Computed values

[DFT-PBE] rock-salt zirconium(IV) carbide: elastic stiffness c44 = 154.8 GPa, Voigt-Reuss-Hill Poisson ratio ν_VRH = 0.204, longitudinal wave speed cL in a polycrystal = 8.220 km/s, aggregate shear-wave velocity VS = 5.013 km/s, Debye characteristic temperature from elastic data = 701.3 K [experiment: C44 = 159.3 GPa (rock salt, single crystal), Poisson's ratio = 0.19 (cubic), longitudinal speed of sound = 8.24 km/s (298 K), Debye temperature = 700 K (from elastic constants, per gram-atom basis, average or preferred value)]
[MACE-MPA-0 (machine-learned potential)] breithauptite (nickel monoantimonide): elastic stiffness c44 = 65.30 GPa, Voigt-Reuss-Hill Poisson ratio ν_VRH = 0.276, longitudinal wave speed cL in a polycrystal = 4.680 km/s, aggregate shear-wave velocity VS = 2.605 km/s, Debye characteristic temperature from elastic data = 331.1 K
[PET-OMAD-S (machine-learned potential)] CdHgS2 (R3m): elastic stiffness c44 = 13.74 GPa, Voigt-Reuss-Hill Poisson ratio ν_VRH = 0.378, longitudinal wave speed cL in a polycrystal = 3.582 km/s, aggregate shear-wave velocity VS = 1.585 km/s, Debye characteristic temperature from elastic data = 182.1 K
[DFT-PBEsol] B2 ruthenium monoaluminide (Pm-3m, No. 221), pressure: 3 GPa: elastic stiffness c44 = 144.1 GPa, Voigt-Reuss-Hill Poisson ratio ν_VRH = 0.278, longitudinal wave speed cL in a polycrystal = 6.957 km/s, aggregate shear-wave velocity VS = 3.859 km/s, Debye characteristic temperature from elastic data = 544.3 K [experiment: RuAl (Pm-3m) at ambient pressure: Poisson's ratio = 0.28 (polycrystal, experimental column of Table 8)]
[DFT (LDA)] CsCl-type MoTa, keeping the WMo lattice: elastic stiffness c44 = 95.91 GPa, Voigt-Reuss-Hill Poisson ratio ν_VRH = 0.336, longitudinal wave speed cL in a polycrystal = 5.541 km/s, aggregate shear-wave velocity VS = 2.751 km/s, Debye characteristic temperature from elastic data = 371.4 K
[PET-OMat-S (machine-learned potential)] Ag2CuRh (P4/mmm, No. 123): elastic stiffness c44 = 63.86 GPa, Voigt-Reuss-Hill Poisson ratio ν_VRH = 0.358, longitudinal wave speed cL in a polycrystal = 4.210 km/s, aggregate shear-wave velocity VS = 1.982 km/s, Debye characteristic temperature from elastic data = 267.4 K
[MACE-MPA-0 (machine-learned potential)] TaAs2 (tantalum diarsenide) (I4/mmm, No. 139): elastic stiffness c44 = 88.41 GPa, Voigt-Reuss-Hill Poisson ratio ν_VRH = 0.241, longitudinal wave speed cL in a polycrystal = 5.137 km/s, aggregate shear-wave velocity VS = 3.002 km/s, Debye characteristic temperature from elastic data = 385.6 K
[EAM (force field)] AgCuTi2 (P3m1, No. 156): elastic stiffness c44 = 32.57 GPa, Voigt-Reuss-Hill Poisson ratio ν_VRH = 0.355, longitudinal wave speed cL in a polycrystal = 4.730 km/s, aggregate shear-wave velocity VS = 2.243 km/s, Debye characteristic temperature from elastic data = 294.9 K
[DFT-PBEsol] MoRuTaW (F-43m, No. 216): elastic stiffness c44 = 118.6 GPa, Voigt-Reuss-Hill Poisson ratio ν_VRH = 0.315, longitudinal wave speed cL in a polycrystal = 5.457 km/s, aggregate shear-wave velocity VS = 2.838 km/s, Debye characteristic temperature from elastic data = 379.9 K
[DFT-r2SCAN] LaVBN (P4/nmm) (remark: doubtful): elastic stiffness c44 = 72.61 GPa, Voigt-Reuss-Hill Poisson ratio ν_VRH = 0.279, longitudinal wave speed cL in a polycrystal = 6.248 km/s, aggregate shear-wave velocity VS = 3.462 km/s, Debye characteristic temperature from elastic data = 472.8 K
[DFT-PBEsol] AsSr (P-62m, No. 189): elastic stiffness c44 = 29.89 GPa, Voigt-Reuss-Hill Poisson ratio ν_VRH = 0.256, longitudinal wave speed cL in a polycrystal = 4.151 km/s, aggregate shear-wave velocity VS = 2.378 km/s, Debye characteristic temperature from elastic data = 253.3 K
[PET-OMAD-S (machine-learned potential)] GaIn2P3 (I-4m2, No. 119): elastic stiffness c44 = 44.74 GPa, Voigt-Reuss-Hill Poisson ratio ν_VRH = 0.288, empirically predicted hardness HV = 5.167 GPa, longitudinal wave speed cL in a polycrystal = 4.991 km/s, aggregate shear-wave velocity VS = 2.725 km/s, Debye characteristic temperature from elastic data = 315.6 K
[PET-OMAD-S (machine-learned potential)] Al2NbRu3 (P-3m1, No. 164): elastic stiffness c44 = 107.9 GPa, Voigt-Reuss-Hill Poisson ratio ν_VRH = 0.282, longitudinal wave speed cL in a polycrystal = 6.403 km/s, aggregate shear-wave velocity VS = 3.530 km/s, Debye characteristic temperature from elastic data = 486.6 K
[PET-OMAD-S (machine-learned potential)] AgLaPb2 (P4/nmm, No. 129): elastic stiffness c44 = 17.17 GPa, Voigt-Reuss-Hill Poisson ratio ν_VRH = 0.329, longitudinal wave speed cL in a polycrystal = 2.752 km/s, aggregate shear-wave velocity VS = 1.388 km/s, Debye characteristic temperature from elastic data = 155.0 K
[EAM (force field)] α-titanium: elastic stiffness c44 = 36.61 GPa, Voigt-Reuss-Hill Poisson ratio ν_VRH = 0.340, longitudinal wave speed cL in a polycrystal = 5.923 km/s, aggregate shear-wave velocity VS = 2.916 km/s, Debye characteristic temperature from elastic data = 372.8 K [experiment: C44 = 46.7 GPa (hcp, single crystal, 298 K), Poisson's ratio = 0.34 (>99% pure), longitudinal speed of sound = 6100 m/s (typical value), transverse speed of sound = 3.125 km/s (polycrystal, 295 K), Debye temperature = 426 K (α, hcp)]
[PET-OMAD-S (machine-learned potential)] Pb3CdTe4 (R-3m): elastic stiffness c44 = 25.37 GPa, Voigt-Reuss-Hill Poisson ratio ν_VRH = 0.330, longitudinal wave speed cL in a polycrystal = 2.809 km/s, aggregate shear-wave velocity VS = 1.414 km/s, Debye characteristic temperature from elastic data = 149.2 K